Computed values

TiNbN₂ (P4/mmm) by PBEsol → a-axis lattice constant 3.046 angstrom, unit-cell edge length c 4.292 angstrom, ρ_calc 7.037 g/cm^3, mean nearest-neighbor separation 2.146 angstrom
ScSiGeNbO₈ (I4̄m2) by r2SCAN → a-axis lattice constant 6.554 angstrom, unit-cell edge length c 6.061 angstrom, ρ_calc 4.676 g/cm^3, mean nearest-neighbor separation 1.747 angstrom
hexagonal close-packed Lu, pressurized to 2 GPa by PBEsol → a-axis lattice constant 3.407 angstrom, unit-cell edge length c 5.294 angstrom, ρ_calc 10.92 g/cm^3, mean nearest-neighbor separation 3.298 angstrom, distance from lutetium to the closest atom in its first coordination shell 3.298 angstrom, distance from Lu to its farthest first-shell neighbor 3.407 angstrom [measured: Lu (P63/mmc) at ambient pressure: a = 3.5, c = 5.5 Å (293 K); Lu (α, hcp, P63/mmc) at ambient pressure: density = 9.84 g/cm³ (293 K)]
Al₅P₄As (I4̄), biaxially strained by -3% in the (001) plane by PBEsol → a-axis lattice constant 8.453 angstrom, unit-cell edge length c 5.677 angstrom, ρ_calc 2.733 g/cm^3, mean nearest-neighbor separation 2.354 angstrom, distance from phosphorus to the closest atom in its first coordination shell 2.345 angstrom, distance from P to its farthest first-shell neighbor 2.351 angstrom
Zr₃CN₂ (C2/m) by r2SCAN → a-axis lattice constant 10.37 angstrom, b-axis length 4.622 angstrom, unit-cell edge length c 6.550 angstrom, ρ_calc 6.995 g/cm^3, mean nearest-neighbor separation 2.305 angstrom
Mg3N2O8 (P21/c), -1% uniaxial strain along [001] by PBE → a-axis lattice constant 4.668 angstrom, b-axis length 8.442 angstrom, unit-cell edge length c 8.506 angstrom, ρ_calc 2.692 g/cm^3, mean nearest-neighbor separation 1.532 angstrom, distance from magnesium to the closest atom in its first coordination shell 1.996 angstrom
PdTeSe (P3m1), +1.5% biaxial strain in the (0001) plane by PBE+D3(BJ) → a-axis lattice constant 3.964 angstrom, unit-cell edge length c 4.784 angstrom, ρ_calc 7.984 g/cm^3, mean nearest-neighbor separation 2.623 angstrom, distance from palladium to the closest atom in its first coordination shell 2.598 angstrom, distance from Pd to its farthest first-shell neighbor 2.672 angstrom
Mg₃Cd₃Sb₄ (P4̄2m), pressurized to 3 GPa by PBEsol → a-axis lattice constant 6.548 angstrom, unit-cell edge length c 6.381 angstrom, ρ_calc 5.444 g/cm^3, mean nearest-neighbor separation 2.800 angstrom, distance from antimony to the closest atom in its first coordination shell 2.783 angstrom, distance from Sb to its farthest first-shell neighbor 2.841 angstrom
Ga3PAs2 (P3m1), -2% uniaxial strain along [1-100] by PBEsol → a-axis lattice constant 3.884 angstrom, unit-cell edge length c 19.52 angstrom, ρ_calc 5.014 g/cm^3, mean nearest-neighbor separation 2.387 angstrom, distance from gallium to the closest atom in its first coordination shell 2.364 angstrom, distance from Ga to its farthest first-shell neighbor 2.456 angstrom
La₂CdMoO₆ (R3̄), biaxially strained by -3% in the (0001) plane by PBEsol → a-axis lattice constant 5.740 angstrom, unit-cell edge length c 14.02 angstrom, ρ_calc 7.251 g/cm^3, mean nearest-neighbor separation 2.080 angstrom, distance from lanthanum to the closest atom in its first coordination shell 2.305 angstrom, distance from La to its farthest first-shell neighbor 2.305 angstrom
TaAs₂ (C2/m), biaxially strained by -0.8% in the (010) plane by PBEsol → a-axis lattice constant 9.270 angstrom, b-axis length 3.391 angstrom, unit-cell edge length c 7.693 angstrom, ρ_calc 10.46 g/cm^3, mean nearest-neighbor separation 2.582 angstrom, distance from tantalum to the closest atom in its first coordination shell 2.640 angstrom [measured: TaAs2 (C2/m): a = 9.329, b = 3.385, c = 7.753 Å (powder XRD, on the paper's own axes); unstrained TaAs2 (NbAs2 type, C2/m): density = 10.34 g/cm³ (X-ray density, X-ray diffraction)]
rhombohedral Sb (R-3m), +2% biaxial strain in the (0001) plane by PBE → a-axis lattice constant 4.464 angstrom, unit-cell edge length c 11.28 angstrom, ρ_calc 6.231 g/cm^3, mean nearest-neighbor separation 2.976 angstrom, distance from antimony to the closest atom in its first coordination shell 2.976 angstrom, distance from Sb to its farthest first-shell neighbor 2.976 angstrom [measured: unstrained Sb (hexagonal, R-3m): density = 6.69 g/cm³ (293 K); unstrained Sb (rhombohedral, R-3m): a = 4.31, c = 11.25 Å]
Rb₂NiTe₂ (Immm), +1% strain applied along the [010] axis by PBE → a-axis lattice constant 3.904 angstrom, b-axis length 8.263 angstrom, unit-cell edge length c 10.88 angstrom, ρ_calc 4.587 g/cm^3, mean nearest-neighbor separation 3.013 angstrom, distance from rubidium to the closest atom in its first coordination shell 3.689 angstrom
GeSnZr₂O₆ (P4/mmm), pressurized to 4 GPa by PBEsol → a-axis lattice constant 4.080 angstrom, unit-cell edge length c 8.159 angstrom, ρ_calc 5.743 g/cm^3, mean nearest-neighbor separation 2.202 angstrom, mean distance d_avg of the 12 nearest atoms from the Ge site 2.868 angstrom
GeSiO₄ (C2), pressurized to 3 GPa by PBE → a-axis lattice constant 4.792 angstrom, b-axis length 8.859 angstrom, unit-cell edge length c 8.183 angstrom, ρ_calc 3.150 g/cm^3, mean nearest-neighbor separation 1.653 angstrom, distance from silicon to the closest atom in its first coordination shell 1.611 angstrom
stannite Cu2CdSiTe4 (I-42m), +1.6% uniaxial strain along [110] by PBEsol → a-axis lattice constant 6.149 angstrom, unit-cell edge length c 11.67 angstrom, ρ_calc 5.856 g/cm^3, mean nearest-neighbor separation 2.587 angstrom, distance from silicon to the closest atom in its first coordination shell 2.556 angstrom, distance from Si to its farthest first-shell neighbor 2.561 angstrom [measured: unstrained Cu2CdSiTe4 (stannite, I-42m): density = 5.86 g/cm³ (300 K, X-ray); unstrained Cu2CdSiTe4 (tetragonal, I-42m): a = 6.101 Å]